Calculated properties

When GaAl2P3 [C2221] is calculated with DD-r²SCANH+SOC, the calculated band gap is 2.5 eV.

We ran rVV10 on CoHfNiSi2 [I-4m2] and found that its volume is 14 Å³ per atom.

We ran DFT-LDA on AsBa2BiLi2 [P-6m2] and found that its energy of formation is -0.9 eV per atom.

We ran PET-MAD-S 1.6 (machine-learned potential) on BaCuGaSr [R3m] and found that its lowest optical phonon at the zone centre (negative if imaginary) is 60.01 cm⁻¹.

When Bi2SnZn [R3m] is calculated with PET-MAD-S 1.6 (machine-learned potential), the volume is 35 Å³ per atom.

We ran HSE06 hybrid DFT on AgBaS2ScSe [Cmcm] (at 2 GPa) and found that its calculated band gap is 1.9 eV.

We ran r2SCAN meta-GGA on CsSe [P-6m2] and found that its volume is 44 Å³ per atom.

We ran r2SCAN meta-GGA on Cu4ZrS4 [I-42m] (+0.8% biaxial strain in the (110) plane) (remark: without LO-TO splitting) and found that its top optical phonon is 422 cm⁻¹.

When TiIr2Zn [P4/mmm] is calculated with r2SCAN meta-GGA, the volume is 14 Å³ per atom.

When CrCu3SeTe3 [R3m] is calculated with DFT (PBEsol), the energy of formation is -0.1 eV per atom.

When Si [P2_1/m] (at 2 GPa) is calculated with GFN1-xTB (tight binding), the volume is 22 Å³ per atom. As measured, Si (Fd-3m) at ambient pressure has a volume of 20.02 Å³/atom (298 K, diffraction).

We ran HSE06 hybrid DFT on PtPd2 [P-3m1] (+3% biaxial strain in the (0001) plane) and found that its volume is 15 Å³ per atom.

We ran DD-RSH-CAM on Rb4SeTe [R-3m] (-3.6% biaxial strain in the (11-20) plane) and found that its calculated smallest direct gap is 3.892 eV.

We ran HISS on Co4Ga3Mn [R-3m] (-3.6% biaxial strain in the (0001) plane) and found that its density of states within about 0.2 eV of the Fermi level is 0.315 states/eV per atom, its spin polarisation near the Fermi level is -42.02 % and its largest spin moment on one atom is 4.078 μB.

We ran DFT-LDA on Ru3Zr5 [P4/mmm] and found that its energy of formation is -0.5 eV per atom.

When BiClSe [P6_3mc] is calculated with DD-RSH-CAM, the calculated band gap is 2.3 eV.

When AlB4N5 [I-4m2] (-1.5% biaxial strain in the (001) plane) is calculated with GFN1-xTB (tight binding), the volume is 7 Å³ per atom.

We ran DFT (PBEsol) on Al3CuNi2 [P-3m1] and found that its volume is 12 Å³ per atom.

We ran DFT (PBEsol) on MgCd2Hg2Te5 [R3m] and found that its lowest optical phonon at the zone centre (negative if imaginary) is 16.65 cm⁻¹.

When TiMoS3Se [P3m1] is calculated with BEEF-vdW, the energy of formation is -1.0 eV per atom.

We ran HSE06 hybrid DFT on B19 AuTi and found that its spin polarisation near the Fermi level is -18.80 % and its largest spin moment on one atom is 1.112 μB. Experimentally, it has an ordered moment of 0.15 μB (orthorhombic Pmma, for Ti, neutron diffraction).

We ran HLE17 on InO3Sb [R3m] and found that its calculated band gap is 3.2 eV.

We ran r2SCAN meta-GGA on F4LiY [P4/mmm] (remark: doubtful) and found that its mean electron mass is 2.00 electron masses.

When GaLiPdZr [F-43m] is calculated with DFT (PBEsol), the elastic constant C44 is 96.78 GPa, the Poisson's ratio (Hill average) is 0.282, the longitudinal speed of sound in a polycrystal is 5.342 km/s, the transverse speed of sound in a polycrystal is 2.945 km/s and the elastic Debye temperature is 393.4 K.